DFT results

Compound	Symmetry	System	Functional	Remark	Result	experimental value
CaRhNiGa2	I-4m2	-	r²SCAN	-	mass per unit volume 6.547 g/cm³; mean nearest-neighbour distance 2.561 Å; lattice parameter a 4.079 Å; lattice constant c 10.40 Å; average Rh-site bond length (4 nearest neighbors) 2.409 Å	-
Lu4N2S2Se	C2/m	-	HSE	-	mass per unit volume 7.818 g/cm³; mean nearest-neighbour distance 2.323 Å; lattice parameter a 12.70 Å; unit cell dimension b 3.757 Å; lattice constant c 9.799 Å; angle β between the conventional lattice vectors a and c 127.7 deg	-
cubic Laves phase YbCo2	-	-	GGA-PBEsol	-	mass per unit volume 11.25 g/cm³	-
Hg3STe2	P3m1	-	r²SCAN	-	mass per unit volume 7.629 g/cm³; mean nearest-neighbour distance 2.704 Å; lattice parameter a 4.502 Å; lattice constant c 11.03 Å; average Hg-site bond length (4 nearest neighbors) 2.761 Å	-
SrSi4O9	C2	-	r²SCAN	-	mass per unit volume 3.731 g/cm³; mean nearest-neighbour distance 1.699 Å; lattice parameter a 6.988 Å; unit cell dimension b 11.03 Å; lattice constant c 4.367 Å; angle β between the conventional lattice vectors a and c 114.5 deg	-
cubic perovskite BaSiO3	-	-	HSE	-	mass per unit volume 6.590 g/cm³; mean nearest-neighbour distance 2.044 Å; lattice parameter a 3.775 Å; average Ba-site bond length (12 nearest neighbors) 2.669 Å	BaSiO3 (monoclinic): density 4.4 g/cm³
CaAs2O6	P-31m	-	r²SCAN	-	mass per unit volume 4.568 g/cm³; mean nearest-neighbour distance 1.898 Å; lattice parameter a 4.848 Å; lattice constant c 5.108 Å; average Ca-site bond length (6 nearest neighbors) 2.379 Å	a = 4.82, c = 5.07 Å
Ta3Ir4Cu	Pmmm	-	r²SCAN	-	mass per unit volume 18.82 g/cm³; mean nearest-neighbour distance 2.717 Å; lattice parameter a 3.734 Å; unit cell dimension b 4.026 Å; lattice constant c 8.072 Å; mean first-shell distance at the Ir site 2.893 Å	-
CaZn2Ge2	C2/m	-	r²SCAN	-	mass per unit volume 5.491 g/cm³; mean nearest-neighbour distance 2.633 Å; lattice parameter a 6.069 Å; unit cell dimension b 6.049 Å; lattice constant c 5.979 Å; angle β between the conventional lattice vectors a and c 119.4 deg	-
Ti2NbSi3	P-6m2	-	GGA-PBEsol	-	mass per unit volume 5.042 g/cm³; mean nearest-neighbour distance 2.657 Å; lattice parameter a 2.882 Å; lattice constant c 12.50 Å; average Si-site bond length (12 nearest neighbors) 2.774 Å	-
MgCu2O4	Pmna	-	r²SCAN	-	mass per unit volume 4.922 g/cm³; mean nearest-neighbour distance 1.852 Å; lattice parameter a 5.097 Å; unit cell dimension b 3.288 Å; lattice constant c 8.673 Å; average Mg-site bond length (8 nearest neighbors) 2.312 Å	-
Cd5HgTe6	P31m	-	r²SCAN	-	mass per unit volume 5.987 g/cm³; mean nearest-neighbour distance 2.839 Å; lattice parameter a 8.024 Å; lattice constant c 7.601 Å; average distance between Cd and its 4 nearest neighbours 2.840 Å; average distance between Hg and its 4 nearest neighbours 2.849 Å	-
Cu2O	Cmcm	-	r²SCAN	doubtful	mass per unit volume 6.060 g/cm³; lattice constant c 5.889 Å	Cu2O (Pn-3m): density 6 g/cm³ (293 to 298 K)
YNbSe4	C2/c	-	r²SCAN	-	mass per unit volume 5.526 g/cm³; mean nearest-neighbour distance 2.578 Å; lattice parameter a 8.160 Å; unit cell dimension b 14.16 Å; lattice constant c 6.442 Å; angle β between the conventional lattice vectors a and c 126.5 deg	-
Ru2CO	I41/amd	-	r²SCAN	-	mass per unit volume 8.981 g/cm³; mean nearest-neighbour distance 2.098 Å; lattice parameter a 4.147 Å; lattice constant c 9.899 Å; average Ru-site bond length (6 nearest neighbors) 2.203 Å	-
Na3In3Se2S4	C2/m	-	r²SCAN	-	mass per unit volume 4.369 g/cm³; mean nearest-neighbour distance 2.718 Å; lattice parameter a 6.681 Å; unit cell dimension b 11.59 Å; lattice constant c 6.868 Å; angle β between the conventional lattice vectors a and c 90.20 deg	-
Cs6OPo2	P-3m1	-	r²SCAN	-	mass per unit volume 5.061 g/cm³; mean nearest-neighbour distance 3.128 Å; lattice parameter a 8.323 Å; lattice constant c 6.735 Å; mean first-shell distance at the Cs site 2.877 Å	-
ordered BaCaZn0.5Cd0.5S3	Amm2	-	r²SCAN	-	mass per unit volume 3.953 g/cm³; mean nearest-neighbour distance 2.613 Å; lattice parameter a 10.63 Å; unit cell dimension b 4.147 Å; lattice constant c 13.81 Å; average distance between Zn and its 4 nearest neighbours 2.391 Å	-
MgBe2As2	P-3m1	-	r²SCAN	-	mass per unit volume 4.017 g/cm³; mean nearest-neighbour distance 2.391 Å; lattice parameter a 3.782 Å; lattice constant c 6.413 Å; average As-site bond length (4 nearest neighbors) 2.304 Å	a = 3.781 Å (Guinier powder X-ray diffraction)
TiV4W	F-43m	+2% biaxial strain in the (001) plane	r²SCAN	-	mass per unit volume 8.316 g/cm³; mean nearest-neighbour distance 2.589 Å; minimum first-shell distance around Ti 2.887 Å; first-shell Ti bond distance (max.) 3.047 Å; (001) out-of-plane strain -2.488 %	-
Ti2SeO	P-62m	-	r²SCAN	-	mass per unit volume 5.771 g/cm³; mean nearest-neighbour distance 2.379 Å; lattice parameter a 5.472 Å; lattice constant c 6.350 Å; average distance between O and its 6 nearest neighbours 2.399 Å; average distance between Se and its 6 nearest neighbours 2.440 Å	-
Ca2AuZn6	P-3m1	-	r²SCAN	-	mass per unit volume 6.722 g/cm³; mean nearest-neighbour distance 2.695 Å; lattice parameter a 5.608 Å; lattice constant c 6.073 Å; average Au-site bond length (6 nearest neighbors) 2.691 Å	-
ZnHg5Te6	I222	-	r²SCAN	-	mass per unit volume 8.226 g/cm³; mean nearest-neighbour distance 2.740 Å; lattice parameter a 4.662 Å; unit cell dimension b 7.739 Å; lattice constant c 20.52 Å; average distance between Zn and its 4 nearest neighbours 2.684 Å	-
ZnTe	R-3m	-	r²SCAN+D3(BJ)	-	mass per unit volume 5.763 g/cm³; mean nearest-neighbour distance 2.641 Å; lattice parameter a 4.276 Å; average Zn-site bond length (4 nearest neighbors) 2.677 Å	ZnTe (sphalerite, F-43m): density 5645 kg/m³
Mn2CuSi	P4/mmm	-	GGA-PBEsol	-	mass per unit volume 7.240 g/cm³; mean nearest-neighbour distance 2.528 Å; lattice parameter a 3.616 Å; lattice constant c 3.534 Å; average Cu-site bond length (8 nearest neighbors) 2.528 Å	-
FeAuBi3	P21/m	-	r²SCAN	-	mass per unit volume 11.50 g/cm³; mean nearest-neighbour distance 2.765 Å; lattice parameter a 7.917 Å; unit cell dimension b 4.088 Å; lattice constant c 7.959 Å; angle β between the conventional lattice vectors a and c 99.40 deg	-
MoRu2IrAl2	I4mm	-	r²SCAN	-	mass per unit volume 10.98 g/cm³; mean nearest-neighbour distance 2.589 Å; lattice parameter a 4.187 Å; lattice constant c 18.79 Å; average distance between Ir and its 13 nearest neighbours 2.748 Å; average distance between Ru and its 13 nearest neighbours 2.754 Å	-
Zr3Mn2Pd	P4/mmm	-	r²SCAN	-	mass per unit volume 8.036 g/cm³; mean nearest-neighbour distance 2.751 Å; lattice parameter a 3.230 Å; lattice constant c 9.706 Å; mean first-shell distance at the Zr site 2.958 Å	-
Sc3Ru2Au	P4/mmm	-	r²SCAN	-	mass per unit volume 8.591 g/cm³; mean nearest-neighbour distance 2.774 Å; lattice parameter a 3.272 Å; lattice constant c 9.637 Å; average Au-site bond length (14 nearest neighbors) 3.055 Å	-
TiGe	Cmcm	-	r²SCAN	-	mass per unit volume 5.585 g/cm³; mean nearest-neighbour distance 2.620 Å; lattice parameter a 3.605 Å; unit cell dimension b 6.241 Å; lattice constant c 6.369 Å; average Ti-site bond length (10 nearest neighbors) 2.930 Å	TiGe (orthorhombic, Pmm2): density 5.86 g/cm³
Sn5GeSiC	Pm	-	GGA-PBEsol	-	mass per unit volume 5.638 g/cm³; mean nearest-neighbour distance 2.345 Å; lattice parameter a 7.192 Å; unit cell dimension b 4.160 Å; lattice constant c 7.374 Å; angle β between the conventional lattice vectors a and c 109.5 deg	-
CaPbS2	C2/m	-	GGA-PBEsol	-	mass per unit volume 5.343 g/cm³; mean nearest-neighbour distance 2.841 Å; lattice parameter a 17.80 Å; unit cell dimension b 4.069 Å; lattice constant c 8.227 Å; angle β between the conventional lattice vectors a and c 103.0 deg	-